We ran GGA-PBEsol on ordered Rb0.5Na0.5Br [R-3m] and found that its calculated minimum direct energy gap is 4.003 eV.

When YVO4 [I41/amd] is calculated with LAK, the calculated minimum direct energy gap is 3.395 eV. In experiments on it, the band gap is 3.8 eV (zircon, single crystal, optical absorption and reflectance).